Simulation summary

With SevenNet-l3i5 (machine-learned potential), we obtain for In₄N₃As in P3m1 a volume of 18.7 Å³/atom.
With Stillinger-Weber (force field), we obtain for CdZn₃STe₃ in Pm a volume of 27.4 Å³/atom.
With PET-OMAD-S (machine-learned potential), we obtain for rock-salt HgTe in Fm-3m a volume of 27.0 Å³/atom. In experiments on HgTe (F-43m), the volume is 33.85 Å³/atom (diffraction).
Calculations on Pb₂SnTiO₆ in I4mm with AM05 yield a volume of 13.1 Å³/atom.
With MACE-MPA-0 (machine-learned potential), we obtain for MgCdSiGeO₆ in R3 a volume of 10.4 Å³/atom.
Calculations on MgSnO₂ in P4mm with LDA yield a volume of 16.8 Å³/atom.
With PET-OMat-S (machine-learned potential), we obtain for MgY in P-6m2 a volume of 28.5 Å³/atom. Experimentally, MgY (Pm-3m) has a volume of 27.37 Å³/atom (diffraction).
With PBE, we obtain for RuNiSi₄ in R-3m a volume of 14.3 Å³/atom.
With r²SCAN, we obtain for YScB2O6 in R-3 a volume of 10.9 Å³/atom.
With LDA, we obtain for Sn2S3Se in Pm a volume of 22.6 Å³/atom.
Calculations on CuCrS₂ in R3m with LDA yield a volume of 15.3 Å³/atom. Measurements on CuCrS2 (R3m) find a volume of 16.35 Å³/atom (diffraction).
With PBEsol, we obtain for CuSbS₂O₈ in Pm a volume of 12.9 Å³/atom.